Computed values

formula, symmetry, theory, volume [A^3/atom], experiment
CrSi2, Fddd, DFT (PBEsol), 11.6, CrSi2 (P6422): volume = 12.02 Å³/atom (diffraction)
TaRuP, F-43m, DFT (LDA), 15.9, -